Calculated properties

At the r²SCAN level, Ti2LaN2 in No. 71 shows a magnetic moment per atom of 0.00 μB per atom.
According to r²SCAN, K2Si2O5 (potassium disilicate) in No. 15 has a magnetic moment per atom of 0.00 μB per atom.
According to r2SCAN+rVV10, MgCl2·H2O in No. 62 has a magnetic moment per atom of 0.00 μB per atom.
At the HSEsol level, ordered Mg0.25Cd0.5Zn0.25Te in No. 82 shows a magnetic moment per atom of 0.00 μB per atom.
According to r2SCANh, Mg14CdZnO16 in P4/mmm has a magnetic moment per atom of 0.00 μB per atom.
According to r²SCAN, SnZnRb2Se4 in No. 121 has a magnetic moment per atom of 0.00 μB per atom.
At the HSE06 level, MgScAlO4 in C2/m shows a magnetic moment per atom of 0.00 μB per atom.
At the r2SCAN+rVV10 level, TiCu4Te4 in No. 121 shows a magnetic moment per atom of 0.00 μB per atom.
According to HSE06, CdTmCsTe3 in No. 63 (remark: 4f moments left out) has a magnetic moment per atom of 0.00 μB per atom.
At the r2SCAN+rVV10 level, V3Si2O8 in No. 64 shows a magnetic moment per atom of 0.00 μB per atom.
According to r²SCAN, W4Nb in No. 12 has a magnetic moment per atom of 0.00 μB per atom.
At the r²SCAN level, CuIr2Y2 in No. 71 shows a magnetic moment per atom of 0.00 μB per atom.
At the r2SCAN+rVV10 level, RhBaAs2 in No. 63 shows a magnetic moment per atom of 0.00 μB per atom.
At the r2SCAN+rVV10 level, CdHgSbCl in No. 51 shows a magnetic moment per atom of 0.00 μB per atom.
According to r²SCAN, Zn4Cu7Ge in No. 1 has a magnetic moment per atom of 0.00 μB per atom.
At the r²SCAN level, Co2Dy2I in No. 194 (remark: 4f moments left out; the magnetic order is undecided) shows a magnetic moment per atom of 0.56 μB per atom.
At the r2SCAN+rVV10 level, CdNi2La2 in No. 65 shows a magnetic moment per atom of 0.00 μB per atom.
According to r²SCAN, wolframite indium tantalate has a magnetic moment per atom of 0.00 μB per atom.
According to PBEsol, CoFe3Nb2 in No. 194 (remark: the magnetic order is undecided) has a magnetic moment per atom of 0.00 μB per atom.
According to r²SCAN, Co5Ti3B2 in No. 127 has a magnetic moment per atom of 0.00 μB per atom.
At the r2SCAN+rVV10 level, CdAlSbTe in R3m shows a magnetic moment per atom of 0.00 μB per atom.
At the r²SCAN level, Zn2CaGe2 in No. 139 shows a magnetic moment per atom of 0.00 μB per atom.
At the HSE06 level, Zr5K4O12 in No. 164 shows a magnetic moment per atom of 0.00 μB per atom.
At the r²SCAN level, AuAg2Ca in No. 139 shows a magnetic moment per atom of 0.00 μB per atom.
According to r2SCAN+rVV10, CaPbTe2 in I41/amd has a magnetic moment per atom of 0.00 μB per atom.
According to r²SCAN, HfTl2O3 in No. 11 has a magnetic moment per atom of 0.00 μB per atom.
According to r2SCAN+rVV10, MnNdSi2 in No. 63 (remark: 4f moments left out) has a magnetic moment per atom of 0.00 μB per atom. Experimentally, MnNdSi2 (Cmcm) has a net moment of 1.02 μB/atom (extrapolated to infinite field, at 4.2 K, by magnetic measurements, on a polycrystal).
At the r²SCAN level, IrSc3O in No. 63 shows a magnetic moment per atom of 0.00 μB per atom.
According to r2SCAN+rVV10, Er2CuAl in P4/mmm (remark: 4f moments left out) has a magnetic moment per atom of 0.00 μB per atom.
According to r2SCAN+U, Ca8La8CuCo7Nb8O48 in P1 has a magnetic moment per atom of 0.03 μB per atom.
According to r2SCAN+rVV10, AgPS3 in No. 12 has a magnetic moment per atom of 0.00 μB per atom.
At the r²SCAN level, AgGa in Pnma shows a magnetic moment per atom of 0.00 μB per atom.